[r2SCAN] Na₂CuF₄ [P2₁/c, no. 14]: atomic volume = 12.0 A^3/atom [experiment: volume 12.26 Å³/atom (diffraction)]
[r2SCAN+D4] BaThTe4 [C2/m], (110) surface, 17.1 Å film (remark: doubtful: it includes the strain energy of another functional's geometry): surface energy γ = 0.69 J m⁻²
[PW91] MoSeS [P3̄m1, no. 164], isolated sheet, 2-layer: CBM depth below vacuum = 4.54 eV
[PBEsol] TiTaAlC [P6₃mc, no. 186], neutral antisite Ta on the Ti sublattice (Ta(Ti)), 32-atom host supercell: N(E) within ~0.4 eV of EF = 0.342 states/eV per atom
[LDA] Al₂Cu [P3̄m1, no. 164], Zn at the Al position (Zn(Al)), 25% Zn-doped: N(E) within ~0.4 eV of EF = 0.304 states/eV per atom
[PBEsol] Na2NiO2 [Immm], neutral Na-on-Ni antisite, 35-atom cell, from the pure elements: formation enthalpy = 0.36 eV
[LDA] TaSi2, (0001) film, about 9 Å thick: theoretical band gap Eg = 0.00 eV
[r2SCAN+rVV10] TiMoSe₄ [P6̄m2, no. 187], vanadium at the Mo position, 1 out of 4: N(E) within ~0.4 eV of EF = 0.392 states/eV per atom
[PBEsol] BaMg₂Tl (110) surface [Fm3̄m, no. 225], 10.8 Å thin film: average nearest-neighbor distance = 3.208 Å, extent of the slab's atomic coordinates along the surface normal = 10.65 Å, shortest interatomic distance = 3.021 Å
[PBE0@PBE] BiSb₃Se₂Te₄ [Cm, no. 8] (remark: doubtful: the step to a band edge, which was taken from another method's bands, may not hold here): theoretical lowest direct band-gap energy E_dir = 0.267 eV
[PBEsol] Y₄Hf₂TiSnO₁₄ [C2/m, no. 12]: atomic volume = 12.5 A^3/atom
[r2SCAN] ZrTiGe₂Si₂ (100) surface [C2, no. 5], 4.4 Å thin film: E_vac − EF = 4.15 eV
[PW91] In₂GeSiO₇ [Cm, no. 8], F at the O position (F(O)) (site 3 of 5), 1 out of 21 (remark: doubtful: it includes the strain energy of another functional's geometry): substitution energy E_sub = 0.26 eV
[RPBE] AlIn₃Sb₄ [Pm3̄m, no. 221] (remark: doubtful: it includes the strain energy of another functional's geometry): ΔH_mix relative to InSb (Fm3̄m) and AlSb (Fm3̄m) = 29.06 meV per atom
[WC] cotunnite-type BaH₂ (100) surface, 9.9 Å thin film: theoretical band gap Eg = 2.64 eV
[r2SCAN] Sb₂STe₂ [P3m1, no. 156], neutral vacancy on the Sb sublattice (V(Sb)) (site 5 of 6), 45-atom host supercell (remark: doubtful): total spin moment ms of the cell = 0.007 μB, maximum spin magnetic moment on a single atom = 0.000 μB
[PET-OMat-S (machine-learned potential)] Al₂AsSb [R3m, no. 160], Zn at the Al position (Zn(Al)) (next to 3 As and 1 Sb), 1 out of 16: substitution energy E_sub = 0.47 eV
[PET-OMat-S+D3(BJ) (machine-learned potential)] SnSiO₄ (010) surface [P2₁/c, no. 14], 4.6 Å thin film: surface energy γ = 1.21 J m⁻²
[PBE] cubic BAs [F-43m], (110) surface, 5.1 Å film: average nearest-neighbor distance = 2.055 Å, extent of the slab's atomic coordinates along the surface normal = 3.804 Å, shortest interatomic distance = 2.041 Å
[PBE] B2S2Te [I41md], As substituting for S, 1 in 12 (remark: doubtful): total spin moment ms of the cell = 0.334 μB, maximum spin magnetic moment on a single atom = 0.042 μB
[SevenNet-l3i5 (machine-learned potential)] TiNbGeSi₃ [C2, no. 5]: G_VRH = 74.10 GPa, isotropic Young's modulus in the Voigt–Reuss–Hill (VRH) scheme = 189.8 GPa, ν_VRH = 0.281, vL (polycrystal) = 6.628 km s⁻¹, polycrystalline transverse sound velocity = 3.659 km s⁻¹, Debye characteristic temperature from elastic data = 493.5 K
[PBE] Rb2GeS3 [C2/m], N substituting for S (6-fold site), 16.7% N: cell length a = 13.28 Å, b-axis length = 6.950 Å, cell parameter along the c axis = 9.743 Å, mean distance between the dopant and the closest atom = 1.815 Å, relative change in volume per atom = -5.488 %
[PBE] Zn₆S₅Te [P3m1, no. 156], Cu at the Zn position (Cu(Zn)) (site 2 of 6), 1 out of 18: substitution energy E_sub = 1.05 eV
[PBE] Co₆PdPtSi₈ [R3, no. 146]: atomic volume = 11.8 A^3/atom
[PBE+D3(BJ)] Sn₃S₄Se₂ [P3̄m1, no. 164], Al at the Sn position (Al(Sn)) (next to 6 S), 1 out of 12: substitution energy E_sub = -0.50 eV
[AM05] W₂MoSi₆ (001) surface [C222, no. 21], 6.6 Å thin film: E_vac − EF = 4.23 eV
[PET-OMAD-S (machine-learned potential)] Si₄Ge₃Sn [P3m1, no. 156], neutral vacancy on the Si sublattice (V(Si)) (site 4 of 4), 32-site supercell, all Δμ = 0 relative to the elemental phases: formation enthalpy = 2.54 eV
[PBE+D3(BJ)] InAl₂P₃ (010) surface [Imm2, no. 44], 11.9 Å thin film (remark: doubtful: it includes the strain energy of another functional's geometry): surface energy γ = 1.16 J m⁻²
[PBEsol] PtSe₂, neutral antisite Pt on the Se sublattice (Pt(Se)) in a sheet, 36-atom host supercell: height difference Δz between the highest and lowest atoms = 2.669 Å, mean radial displacement of the defect's first coordination shell (positive outward) = 0.007 Å, maximum host-atom displacement Δr_max = 0.036 Å
[PBE+D3(BJ)] W₂S₃Te [Pmn2₁, no. 31]: cell length a = 3.236 Å, b-axis length = 5.567 Å, cell parameter along the c axis = 12.73 Å
[PBE] rutile VO2 [P42/mnm], (001) surface, 5.7 Å film: N(E) within ~0.2 eV of EF = 0.484 states/eV per atom, spin polarization near EF = 99.96 %, maximum spin magnetic moment on a single atom = 0.841 μB
[rVV10] FeB-type TiSi [Pnma, no. 62]: N(E) within ~0.2 eV of EF = 0.295 states/eV per atom